{"formula": "BaMnP2V", "sg": "#22", "xc": "MACE-MPA-0 (machine-learned potential)", "remark": "not the ground state", "mean atomic volume [Å³ per atom]": 20}
{"formula": "HfN4Nb3", "sg": "#12", "xc": "DFT-PBEsol", "mean atomic volume [Å³ per atom]": 11}
{"formula": "R-niobia", "sg": "#12", "xc": "DFT-PBEsol", "mean atomic volume [Å³ per atom]": 14, "lab value": "volume 14.64 Å³/atom (diffraction)"}
{"formula": "Cd2SSnTe2", "sg": "#44", "xc": "DFT (r2SCAN)", "mean atomic volume [Å³ per atom]": 27}
{"formula": "G-phase Al12Mn", "case": "biaxially strained by +0.75% in the (001) plane", "xc": "rMS-RPBEl", "mean atomic volume [Å³ per atom]": 16}
{"formula": "WTaMoRu5", "sg": "Cm", "xc": "DFT (r2SCAN)", "mean atomic volume [Å³ per atom]": 15}
{"formula": "AgMn2GaSe4", "sg": "I-42m", "xc": "DFT (r2SCAN)", "remark": "not the ground state", "mean atomic volume [Å³ per atom]": 25}
{"formula": "PoZr", "sg": "#194", "case": "+1% axial strain in the [1-100] direction", "xc": "PBEsol+SOC", "mean atomic volume [Å³ per atom]": 25, "lab value": "unstrained PoZr (P63/mmc): volume 24.30 Å³/atom (diffraction)"}
{"formula": "AlLa2MnO6", "sg": "#148", "xc": "r2SCAN+rVV10", "mean atomic volume [Å³ per atom]": 11}
{"formula": "Cu3Se2Te2V", "sg": "#160", "xc": "DFT-PBEsol", "mean atomic volume [Å³ per atom]": 23}
{"formula": "C3GeSi2", "sg": "#8", "case": "biaxially strained by -1.6% in the (100) plane", "xc": "PET-MAD-S 1.6 (machine-learned potential)", "mean atomic volume [Å³ per atom]": 11}
{"formula": "ε-FeSi", "sg": "P213", "xc": "hybrid DFT (HSE06)", "mean atomic volume [Å³ per atom]": 11}